Calculated properties

We ran GW (G0W0 from PBE) on RbLiMgF4 (space group P4/mmm) (4 GPa) and found that its calculated band gap is 9.6 eV.
We ran r²SCAN on C54 RuAl2 ([100] axis strained uniaxially by -1%) and found that its lattice constant a is 4.657 Å, its lattice constant b is 7.991 Å, its lattice constant c is 8.802 Å, its density is 6.287 g/cm³, its mean distance to the nearest neighbour is 2.570 Å and its shortest distance from Ru to its first shell of neighbours is 2.570 Å. As measured, RuAl2 (orthorhombic TiSi2 type, Fddd) has a = 8.011, b = 4.716, c = 8.788 Å (ceramic, powder XRD, on the paper's own axes). As measured, unstrained RuAl2 (Fddd) has a density of 6.206 g/cm³ (X-ray).
When orthorhombic barium indate is calculated with GGA-PBE, the density is 6.077 g/cm³, the mean distance to the nearest neighbour is 2.244 Å, the lattice constant a is 16.89 Å, the lattice constant b is 6.241 Å, the lattice constant c is 6.060 Å and the mean distance from the Ba site to its 7 nearest neighbours is 2.815 Å. In the lab, Ba2In2O5 (Ima2) shows a = 16.754, b = 6.105, c = 5.973 Å (diffraction, on the paper's own axes).
When Hf4Ti2C3N3 (space group Pm) is calculated with PET-OMAD-S (machine-learned potential), the formation energy is -1.5 eV/atom.
We ran GGA-PBE on Sr2HfTiO6 (space group P4/mmm) (10 GPa) and found that its change in volume is -5.278 %.
We ran HSE on Ba2TiVO6 (space group P4/mmm) ([001] axis strained uniaxially by +3%) and found that its calculated band gap is 0.0 eV.
When In2PAs (space group P-4m2) is calculated with GFN1-xTB (tight binding), the lowest optical phonon at the zone centre (negative if imaginary) is 33.27 cm⁻¹.
When HfTa4NbC6 (space group P3m1) is calculated with LDA (VWN), the density of states within about 0.4 eV of the Fermi level is 0.306 states/eV per atom.
We ran SevenNet-0 (machine-learned potential) on ThCr2Si2-type BaPd2As2 and found that its volume is 22 Å³/atom.
When rutile tungsten dioxide (biaxial ε∥ = -2%, (110) plane) is calculated with GGA-PBEsol, the volume is 11 Å³/atom. When unstrained WO2 (P21/c) is measured, the volume is 11.09 Å³/atom (diffraction).
When CaSnO2 (space group Pmma) is calculated with DFT-LDA, the highest zone-centre vibration of the computed cell is 431.6 cm⁻¹.
When Sr2LaRuO6 (space group R-3) is calculated with GGA-PBE, the lattice constant a is 6.063 Å, the lattice constant c is 14.21 Å, the density is 5.627 g/cm³ and the mean distance to the nearest neighbour is 2.132 Å.
When a 2D form of CdCl2 (cadmium chloride) (+2% in-plane uniaxial strain perpendicular to the shortest lattice vector) is calculated with DFT-LDA, the lowest optical phonon at the zone centre (negative if imaginary) is 129.1 cm⁻¹.
We ran GGA-PBE on Ba2Sb2O5 (space group P21/c) (-1% biaxial strain in the (001) plane) and found that its volume is 18 Å³/atom.
We ran SevenNet-0 (machine-learned potential) on Fe2Co3Ni3 (space group P-4m2) and found that its elastic constant C44 is 69.64 GPa.
When Cd2SSe (space group R3m) is calculated with PBE0@PBE, the calculated band gap is 2.3 eV.